First-principles data

## ordered Sn$_{0.2}$Si$_{0.8}$ [R3m], under biaxial strain of -0.75% in the (0001) plane
r2SCAN results
computed minimum direct band gap: 0.620 eV

## HT-lithium cobalt dioxide
PBE results
remark: without LO-TO splitting
ω$_{max}$(Γ): 569 cm-1
expt.: highest zone-centre phonon = 595 cm⁻¹ (rhombohedral layered, Raman spectroscopy)

## Ni$_{2}$ZnGe [Fm$\bar{3}$m], P = 3 GPa
PET-OMat-S (machine-learned potential) results
remark: without LO-TO splitting
ω$_{max}$(Γ): 218 cm-1

## ordered InAs$_{0.75}$Sb$_{0.25}$ [Cm], +2% (001) biaxial strain, out-of-plane dimension fixed
PBEsol results
energy difference ΔE with respect to the unstrained lattice: 8.217 meV per atom
⟨σ$_{∥}$⟩ (tension positive): 2.126 GPa